Calculated properties

With DFT (r2SCAN), we obtain for Al5P2AsN2 (I-4m2) (3 GPa) a static dielectric constant κ of 11.1.
Calculations on RbCsAg3AuSb2 (Cm) with DFT (PBEsol) (remark: doubtful) yield a static dielectric constant κ of 18.0.
With DFT (PBEsol), we obtain for chalcopyrite AgGaS2 (I-42d) (+0.75% uniaxial strain along [001]) (remark: doubtful) a static dielectric constant κ of 10.3. Measurements on unstrained AgGaS2 (I-42d) find a static permittivity of 8.41 (average over crystal directions).
Calculations on cubic CaSiO3 perovskite (Pm-3m) (-1% uniaxial strain along [001]) with DFT-LDA yield a static dielectric constant κ of 20.2. As measured, unstrained CaSiO3 (wollastonite, P-1) has a static permittivity of 6.17 (293 K).
With DFT (r2SCAN), we obtain for Pb3O4 (red lead) (Pbam) (ε_[010] = +3%, uniaxial) a static dielectric constant κ of 24.2. Experimentally, unstrained Pb3O4 (P42/mbc) has a static permittivity of 17.8 (at 400 MHz).
With DFT (r2SCAN), we obtain for LaHS2 (P21/m) a static dielectric constant κ of 11.1.
Calculations on barium calcium bismuth bromide (BaCaBiBr) (R-3m) with DFT (PBEsol) yield a static dielectric constant κ of 11.4.
Calculations on BeZnSe2 (P-4m2) with DFT (r2SCAN) yield a static dielectric constant κ of 8.6.
With DFT (r2SCAN), we obtain for Li2LaYSe4 (P2/m) a static dielectric constant κ of 23.6.
Calculations on cesium lithium thorium oxide (Cs2Li2ThO4) (C2/m) (at the lattice parameters of Rb2Li2ThO4) with DFT (PBEsol) yield a static dielectric constant κ of 11.9.
With DFT (PBEsol), we obtain for barium palladium oxide (BaPdO3) (P63mc) (ε_[11-20] = +2.4%, uniaxial) a static dielectric constant κ of 15.4.
Calculations on lithium strontium silver oxide (LiSr2AgO4) (P4/mmm) with DFT (PBEsol) (remark: doubtful) yield a static dielectric constant κ of 14.4.